[rev-vdW-DF2] In2Sn2Te5 (P-3m1), P-3m1 ordered phase, 29% dissimilar pairs: V/N = 31.7 Å³ per atom
[HSE] Ba2BiOPZn2 (Cm): calculated minimum vertical band gap = 0.778 eV
[GGA-PBEsol] Ir8Ni3 (C2/m): calculated electronic band gap = 0.00 eV
[r²SCAN] CoNiSc2Zn2 (C2/m): ρ = 6.348 g cm⁻³, ⟨d_NN⟩ = 2.601 Å
[LDA] CoNiRuV (Pmmm), fixed VRuCoPt cell: electronic DOS in a window of about ±0.2 eV centered on the Fermi energy = 1.120 states/eV per atom, mean magnitude of the group velocity on the Fermi surface = 2.440 10⁵ m/s, spin polarisation near the Fermi level = -3.09 %, max. atomic spin moment m_s = 0.775 Bohr magnetons
[r²SCAN] MoNb4W5 (P4/mmm), under uniaxial strain of -2.4% in the [100] direction, other dimensions fixed: calculated electronic band gap = 0.00 eV
[SevenNet-0 (machine-learned potential)] CoFe6NiPt2 (P4mm): V/N = 12.5 Å³ per atom
[BLYP+D3] F6K2LaNa (P4/mcc): V/N = 18.9 Å³ per atom
[Stillinger-Weber (force field)] Cd5Se2Te5Zn2 (R3m): V/N = 30.4 Å³ per atom
[PBEsol+DMFT] As3H4MnNS6 (R3), biaxially strained by +0.75% in the (0001) plane: largest long-lived d-shell local moment in the paramagnetic state = 4.813 Bohr magnetons, largest equal-time local magnetic moment of any d shell = 4.833 Bohr magnetons
[DD-r²SCANH] C10H8I2N2Pt (C2/c): calculated electronic band gap = 3.56 eV
[r²SCAN+D3(BJ)] Al2CF2 (R-3m): calculated electronic band gap = 1.44 eV
[rVV10] SrCaSCl2 (P2/m): V/N = 27.6 Å³ per atom
[GGA-PBEsol] A15 Mo3Pt, biaxially strained by +1% in the (001) plane: V/N = 15.4 Å³ per atom [measured: unstrained Mo3Pt (Pm-3n): volume 15.50 Å³/atom (diffraction)]
[DD-r²SCANH+SOC] ClF3H2K6 (Cm): calculated electronic band gap = 6.91 eV
[HSE] LiLu2NbO6 (P21/c) (remark: doubtful): hole eff. mass (directional harmonic avg.) = 3.130 m₀